Computed values

| Formula | Space group | System | expt. | Functional | Remark | Result |
|---|---|---|---|---|---|---|
| ClK2Na2P | No. 31 | - | - | DFT (PBEsol) | - | volume 28 Å³ per atom |
| GeNiSi | - | slab cut parallel to the (110) plane, thickness ~8 Å, V replacing the outermost Si atoms | - | DFT (PBEsol) | - | density of states within about 0.2 eV of the Fermi level 0.607 states/eV per atom; spin polarisation near the Fermi level 29.74 %; largest spin moment on one atom 1.591 μB |
| NiAs-type chromium(II) telluride | No. 194 | - | saturation moment per atom 1.15 μB (NiAs-type hexagonal, 2 K, vibrating sample magnetometry) | DFT (r2SCAN) | - | magnetic moment 2.0 μB per atom |
| Ge4SSeTe2 | No. 6 | 2D sheet, 1 layer thick | - | rev-vdW-DF2 | - | theoretical smallest direct gap 0.648 eV |
| CdNb2O7Zn | No. 5 | - | - | DFT (PBE) | doubtful | electron effective mass 1.09 electron masses |
| (11-20) ClHNa2 surface | No. 166 | film 5.6 angstroms in thickness | - | DFT (PBE) | - | ionization energy 4.6 eV |
| C2GeSi5Sn2 | No. 44 | - | - | DFT (PBE) | doubtful: it includes the strain energy of another functional's geometry | formation energy 0.5 eV per atom |
| (11-20) Ag2Ba2BiP surface | No. 187 | film 9.4 angstroms in thickness | - | DFT (PBEsol) | - | mean distance to the nearest neighbour 2.806 Å; distance between the film's outermost nuclei 7.909 Å; shortest distance between two atoms 2.504 Å |